Simulation summary

## Ge2N2O (Cmc2_1)
PET-OMat-S+D3(BJ) (machine-learned potential) results
volume: 14 Å3/atom
lab value: volume = 13.68 Å³/atom (diffraction)

## CuCd4As3 (P-6m2), at 1 GPa
MACE-MPA-0 (machine-learned potential) results
remark: doubtful: it relaxed to a cell whose proportions differ from the given one's by over 8%
volume: 23 Å3/atom

## ordered Hf0.2Ti0.8N (I4/m), -0.8% uniaxial strain parallel to [100]
PET-OMat-S (machine-learned potential) results
volume: 10 Å3/atom

## cubic CoZrF6
RPBE results
remark: not the ground state
volume: 17 Å3/atom
lab value: volume = 15.93 Å³/atom (diffraction)

## ordered Mg0.5Hg0.5Te (R3m)
SevenNet-l3i5 (machine-learned potential) results
volume: 36 Å3/atom

## Ag4FCl3 (P4/mmm), (110) biaxial strain, ε = +0.5%
PBEsol results
volume: 19 Å3/atom

## ordered Ti0.5Zr0.5SiO4 (I-4m2)
MACE-MPA-0 (machine-learned potential) results
volume: 11 Å3/atom

## TaW2MoS8 (P3m1), +3% uniaxial strain parallel to [1-100]
GFN1-xTB (tight binding) results
remark: doubtful: it relaxed to a cell whose proportions differ from the given one's by over 8%
volume: 17 Å3/atom

## YSc4N5 (C2/m), +2% biaxial strain in the (001) plane
r2SCAN results
volume: 12 Å3/atom

## Ni6SbTe2 (I4mm)
MACE-MPA-0 (machine-learned potential) results
volume: 15 Å3/atom

## Ni7AuIn4 (P-6m2), at 8 GPa
MACE-MPA-0 (machine-learned potential) results
volume: 14 Å3/atom

## Te (Pm-3m)
PBE results
volume: 33 Å3/atom
lab value: Te (P3121): volume = 34.00 Å³/atom (diffraction)

## KScHf2O6 (Pmm2)
r2SCAN results
volume: 14 Å3/atom

## Heusler TmAu2In (Fm-3m)
PBEsol results
volume: 20 Å3/atom
lab value: volume = 20.14 Å³/atom (diffraction)

## TaZn2 (P63/mmc)
PBE results
volume: 15 Å3/atom

## MgO2 (I4_1/amd)
PET-OMat-S (machine-learned potential) results
volume: 13 Å3/atom

## SnWO5 (Pm), -2.4% uniaxial strain parallel to [100]
PBE results
volume: 14 Å3/atom

## SnBiSbSe4 (R3m)
rev-vdW-DF2 results
volume: 28 Å3/atom

## InVSe4 (Pmn2_1), (001) biaxial strain, ε = +1.6%
PBE+D3(BJ) results
volume: 22 Å3/atom

## TiNbRu2 (P4/mmm)
PET-OMat-S (machine-learned potential) results
volume: 15 Å3/atom

## CdCoO2 (Cmmm)
PBE results
volume: 12 Å3/atom

## B2Al5P2As5 (R3m)
PET-MAD-S 1.6 (machine-learned potential) results
volume: 20 Å3/atom

## SrPbSn2O6 (I-42m)
SevenNet-0 (machine-learned potential) results
volume: 14 Å3/atom

## MnFePtCo (Pmmm), (100) biaxial strain, ε = -0.5%
PET-OMat-S (machine-learned potential) results
volume: 11 Å3/atom